{"formula": "Al1 Ga2 P3", "sg": "P3m1, no. 156", "case": "-1% biaxial strain parallel to (0001)", "xc": "HSE06@PBE", "calculated bandgap energy [eV]": 2.17}
{"formula": "SnGe5N8", "sg": "F-43m", "case": "+0.8% uniaxial strain along [001]", "xc": "HSE06@PBE", "calculated bandgap energy [eV]": 2.45}
{"formula": "face-centered cubic Pt", "case": "-1.2% biaxial strain parallel to (111)", "xc": "PBE+SOC", "calculated bandgap energy [eV]": 0.00, "measured": "unstrained Pt (Fm-3m): band gap 0 eV (a metal, no gap)"}
{"formula": "Cd1 Mn1 Te2", "sg": "Cm, no. 8", "case": "[100], [010] shear strain component = +0.75%", "xc": "HSEsol", "calculated bandgap energy [eV]": 2.16, "measured": "unstrained Cd1 Mn1 Te2 (alloy, F-43m): band gap 2.2 eV (293 K, optical absorption edge)"}